crystal; symmetry; case; functional; remark; result; measured
Mn3Co; Cmcm; (131) facet; r²SCAN; -; surface energy 2.20 J/m2; -
ScCrMn; Amm2; -; r²SCAN; -; net moment 0.00 μB/atom; -
Nb3Te2; I4/mmm; -; r2SCAN+rVV10; -; "density 7.86 g/cm³; energy above competing phases 0 meV/atom; cohesive energy 5.48 eV/atom; states at Fermi level 0.51 per eV per atom"; -
RbBiSiS4; P2_1/c; -; DD-r2SCANH with spin-orbit coupling; -; excess of the least direct gap over the band gap by DD-r2SCANH 0.15 eV; -
CaCd2Te3; Cc; -; Boltzmann equation in r2SCAN+rVV10; -; "share of the lattice thermal conductivity that is tunnelling between modes at 300 K by the Boltzmann equation in r2SCAN 13.44 %; ratio of the best direction's lattice thermal conductivity to the worst's at 300 K by the Boltzmann equation in r2SCAN 1.08; lattice thermal conductivity in its worst direction at 300 K by the Boltzmann equation in r2SCAN 0.87 W/(m K); mean width of the phonons, as a share of their frequency, at 300 K by the Boltzmann equation in r2SCAN 3.01 %; mean lattice thermal conductivity at 300 K by the Boltzmann equation in r2SCAN 0.90 W/(m K)"; -
NbIrGe; Pnma; -; r2SCAN, from the optical spectrum; -; plasma energy of the free electrons 1.82 eV; -
ScTi4N5; R-3m; spin-orbit: if heavy; linear response in r2SCAN; -; electron-phonon coupling λ 0.67; -
Au4Si; I-42m; -; r²SCAN; -; "width of the hyperbolic range of photon energy 0.00 eV; chroma C* 4.1; lightness L* 83; redness a* -1; yellowness b* 4; least plasma energy over polarisations 3.25 eV"; -
K2ZrGe2O7; C2/c; -; r²SCAN; -; volume 14.5 Å³/atom; volume = 14.42 Å³/atom (diffraction)
ilmenite-type CuVO3; R-3; (0001) facet; r2SCAN+U; -; surface energy 0.50 J/m2; -
C3S2; Cmce; -; HSE; -; calculated band gap 2.40 eV; -
CaMg3Zn; P2_1/m; (10-1) facet; r²SCAN; -; surface energy 0.84 J/m2; -
Li2ZnSnSe4; I-42m; -; r2SCAN+rVV10; -; "density 4.43 g/cm³; energy above competing phases 9 meV/atom; cohesive energy 3.32 eV/atom"; Li2ZnSnSe4 (monoclinic, Pc): density = 4.362 g/cm³ (calculated from X-ray cell)
Ag2HgSiSeS3; Cm; temperature: 300, carriers: electrons, doping: 19; AMSET, without screening, in r2SCAN with spin-orbit coupling; -; "mobility of electrons at 300 K by AMSET 117 cm²/(V s); Seebeck coefficient with 10¹⁹ electrons per cm³ at 300 K by AMSET -113 μV/K; peak power factor with electrons at 300 K by AMSET 1.9 μW/(cm K²)"; -
Ba4Ag2O7; P2_1/c; -; r2SCAN+U; -; energy of formation -2.01 eV/atom; -
BrF5; Cmc2_1; (100) facet; r2SCAN+rVV10; -; surface energy 0.10 J/m2; -
SrZn2As2; P-3m1; -; HSE; -; lattice thermal conductivity in its best direction at 300 K by the Boltzmann equation in HSE06 5.10 W/(m K); -
MgHgGe2P4; I-4; bands: hse06, direction: fastest, kelvin: 300, field: 100, length: 50, height: 0.28; ensemble Monte Carlo (on r2SCAN's valleys corrected by HSE06, with an input set by hand); with an input chosen by hand; electron mobility along the field by Monte Carlo 2200 cm²/(V s); -
La5SbTe3I; I4mm; -; r2SCAN+rVV10; -; net moment 0.00 μB/atom; -
CaZrGeO5; P-1; -; evGW0; -; calculated band gap 6.76 eV; -
Pb2YSbO6; C2/c; -; Boltzmann equation in r2SCAN; -; "share of the lattice thermal conductivity that is tunnelling between modes at 300 K by the Boltzmann equation in r2SCAN 33.31 %; ratio of the best direction's lattice thermal conductivity to the worst's at 300 K by the Boltzmann equation in r2SCAN 1.20; lattice thermal conductivity in its worst direction at 300 K by the Boltzmann equation in r2SCAN 1.31 W/(m K); mean width of the phonons, as a share of their frequency, at 300 K by the Boltzmann equation in r2SCAN 5.24 %; mean lattice thermal conductivity in r2SCAN at 300 K 1.43 W/(m K)"; -
BaTaSe3; P6_3/mmc; (10-10) facet; r²SCAN; -; work function 3.20 eV; -
Rb17Fe5O16; Cm; -; r2SCAN+U; -; volume 20.7 Å³/atom; -
TiSnO4; Cmmm; -; perturbation theory (r2SCAN+U); -; electronic permittivity, as AMSET was given it 5.1; -